Simulation summary

Ga3In5Ir4 (space group P-43m) | MACE-MPA-0 (machine-learned potential) | volume: 20.4 Å³ per atom
SnMg2O4 (space group Pbam) | PBEsol | volume: 11.2 Å³ per atom
TiZrHf2Si4 (space group Pm) | r2SCAN | volume: 16.6 Å³ per atom
alpha-quartz SiO2 (space group P3_221), biaxially strained by -1% in the (0001) plane | non-SCC DFTB (tight binding) | volume: 12.1 Å³ per atom [lab value: unstrained SiO2 (P3221): volume 13.03 Å³/atom (diffraction)]
GaAlN2 (space group P-6m2) | PBE+D3(BJ) | volume: 15.1 Å³ per atom
4H-Ag (space group P63/mmc), +2.4% biaxial strain in the (0001) plane | PBEsol | volume: 17.1 Å³ per atom [lab value: unstrained Ag (P63/mmc): volume 18.04 Å³/atom (diffraction)]
In3GaSe2S2 (space group P3m1), -2% biaxial strain in the (0001) plane | r²SCAN+rVV10 | volume: 26.0 Å³ per atom
Cd3ZnS4 (space group P1) | PBEsol | volume: 23.3 Å³ per atom
Al3Cu3Ag2 (space group C2/m) | EAM (force field) | volume: 15.4 Å³ per atom
AlB2-type ZrB2 (space group P6/mmm), biaxially strained by -2.4% in the (0001) plane | PET-MAD-S 1.6 (machine-learned potential) | volume: 9.9 Å³ per atom [lab value: unstrained ZrB2 (P6/mmm): volume 10.18 Å³/atom (diffraction)]
Ru2BiTiO6 (space group R3) | PBEsol | volume: 11.5 Å³ per atom
TaSiC2 (space group P3m1), +2% biaxial strain in the (0001) plane | PBEsol | volume: 12.5 Å³ per atom
rhombohedral perovskite AlLaO3, +1.6% uniaxial strain parallel to [1-100] | MACE-MPA-0 (machine-learned potential) | volume: 11.3 Å³ per atom [lab value: unstrained AlLaO3 (R-3c): volume 11.05 Å³/atom (diffraction)]
Ag3Li (space group P6_3/mmc) | PET-OMat-S (machine-learned potential) | volume: 17.1 Å³ per atom
CrMgF4 (space group Cmmm) | PBE | volume: 12.2 Å³ per atom
Ga5YN6 (space group P3m1) | PET-MAD-S 1.6 (machine-learned potential) | volume: 12.4 Å³ per atom
Pt2Ir2Mo3W (space group Pmm2), +1.2% uniaxial strain parallel to [010] | PBEsol | volume: 14.8 Å³ per atom
Ba3GeSe4 (space group P4/mmm) | PBEsol | volume: 32.5 Å³ per atom
layered hexagonal AlN, biaxially strained by -0.75% in the (10-10) plane | rev-vdW-DF2 | volume: 9.8 Å³ per atom [lab value: unstrained AlN (P63mc): volume 10.43 Å³/atom (diffraction)]
PtCo2Fe (space group Cm), -1.5% uniaxial strain parallel to [001] | SevenNet-l3i5 (machine-learned potential) | volume: 12.3 Å³ per atom
ZnCdMg6O8 (space group P4/mmm), biaxially strained by +1.5% in the (001) plane | PET-MAD-S 1.6 (machine-learned potential) | volume: 10.2 Å³ per atom
ZnMgO2 (space group P3m1), biaxially strained by +1% in the (0001) plane | PBEsol | volume: 12.0 Å³ per atom
MoCrB8 (space group C2/m), at 9 GPa | PET-OMat-S (machine-learned potential) | volume: 7.8 Å³ per atom
TaHfSi4 (space group F222) | PBE | volume: 15.4 Å³ per atom
LiRb2SbI6 (space group Fm-3m) | PET-OMat-S (machine-learned potential) | volume: 43.6 Å³ per atom
In2CaSi2 (space group P4mm), +1.5% uniaxial strain parallel to [001] | PET-OMat-S (machine-learned potential) | volume: 28.7 Å³ per atom
Bi2OsFeI2 (space group P2/m), biaxially strained by +1.5% in the (100) plane | SevenNet-0 (machine-learned potential) | volume: 27.1 Å³ per atom
BiFeSrSnO6 (space group F-43m) | PBEsol (remark: not the ground state) | volume: 13.3 Å³ per atom
wurtzite CdS (space group P63mc) | PBE | volume: 26.1 Å³ per atom [lab value: volume 25.12 Å³/atom (diffraction)]
SnFeCu2Se4 (space group I-42m), -1% uniaxial strain parallel to [110] | PBEsol | volume: 22.2 Å³ per atom
Ba2STe (space group R-3m) | PET-OMAD-S+D3(BJ) (machine-learned potential) | volume: 35.0 Å³ per atom
NiPtRu2 (space group P4mm) | MACE-MPA-0 (machine-learned potential) | volume: 13.7 Å³ per atom